Simulation summary

formula; symmetry; theory; electronic permittivity by r2SCAN; observed
CoAu3Cl6; C2/m; DFT (r2SCAN); 7.13; -
TeO3; R-3c; DFT (r2SCAN); 4.54; -
NbS4; P-1, triclinic; DFT (r2SCAN); 7.05; -
YPaO4; R-3m; DFT (r2SCAN); 4.89; -
KB5O7(OH)2; P2_1/c, monoclinic; DFT (r2SCAN); 2.38; -
CaSiN2; I-42d, tetragonal; DFT (r2SCAN); 4.64; -
AgBiSe2; P-3m1, trigonal; DFT (r2SCAN); 17.64; -
cristobalite-like BPO4; -; DFT (r2SCAN); 2.53; electronic permittivity = 2.7 (tetragonal I-4, single crystal, in the basal plane, 300 K, FTIR reflectivity)
CsAuO; I4/mmm, tetragonal; DFT (r2SCAN); 3.76; -
KCu2TaSe4; Ama2, orthorhombic; DFT (r2SCAN); 5.57; -
RbYS2; R-3m, rhombohedral; DFT (r2SCAN); 4.44; -
KSbF6; P4_2/mcm, tetragonal; DFT (r2SCAN); 1.89; -
grumiplucite (Bi2HgS4); C2/m; DFT (r2SCAN); 10.02; -
HfTiO4; I41/a; DFT (r2SCAN); 5.32; -
Sr3PBr3; Pm-3m, cubic; DFT (r2SCAN); 4.20; -
rhombohedral double perovskite Ba2BiTaO6; -; DFT (r2SCAN); 5.14; -